Computed values

* CsCl-type MgY: WC ΔHf -0.10 eV/atom; vs expt.: formation enthalpy = -25.3 kJ/mol (by calorimetry)
* NbMoWAl (space group P4/mmm), 2 + 2 superlattice: HSE computed band gap Eg 0.00 eV